DFT-r2SCAN predicts that NdScO$_{3}$ (neodymium scandate) (Pnma) has a rigidity modulus μ of the isotropic aggregate of 88.3 GPa, a Young's modulus of a randomly oriented polycrystal of 227 GPa, an effective isotropic Poisson ratio of 0.283, an elastic constant C$_{11}$ of 288 GPa, an elastic constant C$_{12}$ of 116 GPa and an elastic constant C$_{13}$ of 130 GPa.

PBE+D3 gives PdCrO2 (R-3m) a rigidity modulus μ of the isotropic aggregate of 64.1 GPa, a Young's modulus of a randomly oriented polycrystal of 172 GPa, an effective isotropic Poisson ratio of 0.338, an elastic constant C$_{11}$ of 221 GPa, an elastic constant C$_{12}$ of 99.2 GPa and an elastic constant C$_{13}$ of 144 GPa.

r²SCAN+rVV10 gives cyanospinel potassium tetracyanozincate a rigidity modulus μ of the isotropic aggregate of 3.79 GPa, a Young's modulus of a randomly oriented polycrystal of 10.7 GPa, an effective isotropic Poisson ratio of 0.414, an elastic constant C$_{11}$ of 27.8 GPa, an elastic constant C$_{12}$ of 17.1 GPa and an elastic constant C$_{13}$ of 17.1 GPa.

DFT-PBE gives cubic niobium carbide a rigidity modulus μ of the isotropic aggregate of 205 GPa, a Young's modulus of a randomly oriented polycrystal of 502 GPa, an effective isotropic Poisson ratio of 0.223, an elastic constant C$_{11}$ of 662 GPa, an elastic constant C$_{12}$ of 122 GPa and an elastic constant C$_{13}$ of 122 GPa. Experiment gives it a shear modulus of 167 GPa (average shear modulus), a Young's modulus of 580 GPa, a Poisson's ratio of 0.21 (fcc), a C11 of 620 GPa (rock salt, single crystal) and a C12 of 200 GPa (rock salt, single crystal).

vdW-DF3-opt2 predicts that alpha-chromia has a rigidity modulus μ of the isotropic aggregate of 98.7 GPa, a Young's modulus of a randomly oriented polycrystal of 257 GPa, an effective isotropic Poisson ratio of 0.302, an elastic constant C$_{11}$ of 310 GPa, an elastic constant C$_{12}$ of 136 GPa and an elastic constant C$_{13}$ of 182 GPa. As measured, it has a shear modulus of 123.2 GPa (eskolaite, single crystal, 298 K, isotropic average), a Young's modulus of 276 GPa (possibly elevated), a Poisson's ratio of 0.276 (α-Al2O3 type (trigonal), single crystal, 293 K, Hill average, ultrasonic pulse), a C11 of 374 GPa (eskolaite, 298 K), a C12 of 148 GPa (eskolaite, 298 K) and a C13 of 175 GPa (eskolaite, 298 K).

OFR2 predicts that zinc-blende gallium antimonide (F$\bar{4}$3m) has a rigidity modulus μ of the isotropic aggregate of 33.4 GPa, a Young's modulus of a randomly oriented polycrystal of 85.2 GPa, an effective isotropic Poisson ratio of 0.274, an elastic constant C$_{11}$ of 94.1 GPa, an elastic constant C$_{12}$ of 47.1 GPa and an elastic constant C$_{13}$ of 47.1 GPa. In the lab, GaSb (F-43m) shows a shear modulus of 34.2 GPa (isotropic average of measured elastic constants), a Young's modulus of 88 GPa (zincblende, isotropic polycrystal average), a Poisson's ratio of 0.3 (sphalerite), a C11 of 88.39 GPa (298 K, ultrasonic wave velocities) and a C12 of 40.2 GPa (300 K).

BLYP gives NaMgF$_{3}$ (sodium magnesium fluoride) (Pnma) a rigidity modulus μ of the isotropic aggregate of 40.3 GPa, a Young's modulus of a randomly oriented polycrystal of 101 GPa, an effective isotropic Poisson ratio of 0.248, an elastic constant C$_{11}$ of 126 GPa, an elastic constant C$_{12}$ of 39.0 GPa and an elastic constant C$_{13}$ of 43.0 GPa. In experiments on NaMgF3 (Pnma), the shear modulus is 46.7 GPa (single crystal, Brillouin spectroscopy).

optB86b-vdW predicts that scandium aluminate perovskite (Pnma) has a rigidity modulus μ of the isotropic aggregate of 124 GPa, a Young's modulus of a randomly oriented polycrystal of 312 GPa, an effective isotropic Poisson ratio of 0.260, an elastic constant C$_{11}$ of 438 GPa, an elastic constant C$_{12}$ of 151 GPa and an elastic constant C$_{13}$ of 135 GPa. Measurements on it find a shear modulus of 140 GPa (perovskite, isotropic aggregate value).

DFT-r2SCAN predicts that cubic perovskite rubidium calcium fluoride has a rigidity modulus μ of the isotropic aggregate of 29.7 GPa, a Young's modulus of a randomly oriented polycrystal of 75.6 GPa, an effective isotropic Poisson ratio of 0.271, an elastic constant C$_{11}$ of 121 GPa, an elastic constant C$_{12}$ of 22.1 GPa and an elastic constant C$_{13}$ of 22.1 GPa. When it is measured, the shear modulus is 27.28 GPa (perovskite, 298 K, Hill average of measured single-crystal constants, ultrasonic pulse) and the Poisson's ratio is 0.27 (cubic perovskite, 298 K, Hill average of measured single-crystal elastic constants, ultrasonic pulse).

r²SCAN+rVV10 predicts that hercynite (iron aluminate) has a rigidity modulus μ of the isotropic aggregate of 82.8 GPa, a Young's modulus of a randomly oriented polycrystal of 220 GPa, an effective isotropic Poisson ratio of 0.327, an elastic constant C$_{11}$ of 279 GPa, an elastic constant C$_{12}$ of 178 GPa and an elastic constant C$_{13}$ of 178 GPa. In experiments on it, the shear modulus is 84.5 GPa (single crystal, MHz ultrasonics), the Poisson's ratio is 0.324 (spinel, 298 K, Hill average from single-crystal constants, ultrasonic pulse), the C11 is 266 GPa (hercynite, spinel, single crystal, 298 K) and the C12 is 182.5 GPa (single crystal, MHz ultrasonics).

optB86b-vdW predicts that C15 NbCr$_{2}$ (Fd$\bar{3}$m) has a rigidity modulus μ of the isotropic aggregate of 59.7 GPa, a Young's modulus of a randomly oriented polycrystal of 165 GPa, an effective isotropic Poisson ratio of 0.384, an elastic constant C$_{11}$ of 307 GPa, an elastic constant C$_{12}$ of 204 GPa and an elastic constant C$_{13}$ of 204 GPa. When it is measured, the shear modulus is 79.6 GPa (experiment quoted from Chu et al. 1995), the Young's modulus is 220 GPa (Laves, 298 K, approximate value) and the Poisson's ratio is 0.34 (experiment quoted from Chu et al. 1995).

DFT-PBEsol predicts that NdB6 (Pm-3m) has a rigidity modulus μ of the isotropic aggregate of 111 GPa, a Young's modulus of a randomly oriented polycrystal of 277 GPa, an effective isotropic Poisson ratio of 0.245, an elastic constant C$_{11}$ of 479 GPa, an elastic constant C$_{12}$ of 32.3 GPa and an elastic constant C$_{13}$ of 32.3 GPa. In the lab, NdB6 (Pm-3m) shows a C11 of 469 GPa (single crystal, 200 K, ultrasonic) and a C12 of 73 GPa (single crystal, 200 K, ultrasonic).